DFT results

Compound; Space group; experiment; Method; Result
triclinic Al5Sc4YLa5SiO23N; P1; -; HSE; "calculated minimum vertical gap between the valence and conduction bands 4.07 eV; calculated band gap with SOC 4.05 eV; density ρ 4.97 g/cm^3; decomposition energy ΔEd (compound minus competing phases) 25 meV per atom"
orthorhombic ScVO4 (scandium vanadate); Cmcm; ScVO4 (I41/amd): optical gap = 3.49 eV (77 K, lowest band of the luminescence excitation spectrum); HSE; calculated minimum vertical gap between the valence and conduction bands 4.64 eV
hexagonal Bi2Si3O9; P6_3/m; -; HSE; "calculated minimum vertical gap between the valence and conduction bands 5.09 eV; calculated band gap with SOC 4.79 eV"
tetragonal RhCoBeO4; P4_122; -; HSE; "calculated minimum vertical gap between the valence and conduction bands 2.68 eV; calculated band gap with SOC 2.69 eV"
tetragonal ZnGeP2 (zinc germanium phosphide); P-4m2; ZnGeP2 (I-42d): smallest direct gap = 2.39 eV (300 K, reflectance spectra); HSE; calculated minimum vertical gap between the valence and conduction bands 1.12 eV
monoclinic Li2Si2O5 (lithium disilicate); P2/c; -; HSE; calculated minimum vertical gap between the valence and conduction bands 7.36 eV
orthorhombic Cu3Bi2LaO3S3; Pmmn; -; HSE; "calculated minimum vertical gap between the valence and conduction bands 2.17 eV; calculated band gap with SOC 1.71 eV"
tetragonal Hg2GeTe4; I-4; band gap = 0.4 eV (polycrystal, Goldsmid-Sharp estimate from the measured Seebeck maximum); HSE; calculated minimum vertical gap between the valence and conduction bands 0.79 eV